* RbNa3Br4 [Pm-3m, cubic]: PBE+D4 volume 32.0 Å³/atom
* fluorite-type strontium chloride: DFT-LDA volume 26.2 Å³/atom; vs measured: volume 28.23 Å³/atom (diffraction)
* sodium hydride (NaH) [Fm-3m, cubic]: MS2 volume 13.5 Å³/atom; vs measured: volume 14.53 Å³/atom (diffraction)
* PdRh3 [Pm-3m, cubic]: r²SCAN+rVV10 volume 13.9 Å³/atom